- monoclinic CoSb2 (001), 11.5 Å thick layer: PBE theoretical electronic band gap 0.00 eV; vs expt.: bulk CoSb2 (P21/c): band gap = 0.17 eV (thermal gap)
- Zr2NbC2N in P-3m1, #164: PBEsol elastic modulus C33 483.0 GPa, elastic modulus C44 210.1 GPa, ν (Hill average) 0.219, polycrystalline longitudinal sound velocity 8.429 km s⁻¹, v_t (polycrystal) 5.057 km s⁻¹, Debye temperature Θ_D from the average sound velocity 731.0 K
- MnAu2 (001) in I4/mmm, #139, 8.7 Å thick layer: r2SCAN (remark: doubtful: it includes the strain energy of another functional's geometry) specific surface energy 1.30 J m⁻²
- PdSeS (100) in Pca21, #29, 8.8 Å thick layer: r2SCAN electron affinity 4.65 eV
- InGaAlAs3 (11-20) in P3m1, #156, 4.2 Å thick layer: HSE06 theoretical direct band gap 2.450 eV
- scheelite-type HfGeO4: PBE mean atomic volume 10.5 A^3/atom; vs expt.: volume = 10.34 Å³/atom (diffraction)
- D019 Fe3Ga (0001), 4.1 Å thick layer: r2SCAN total magnetic moment per atom 1.99 Bohr magnetons per atom
- VCrBr6, free-standing 2D crystal: PBE WF 5.54 eV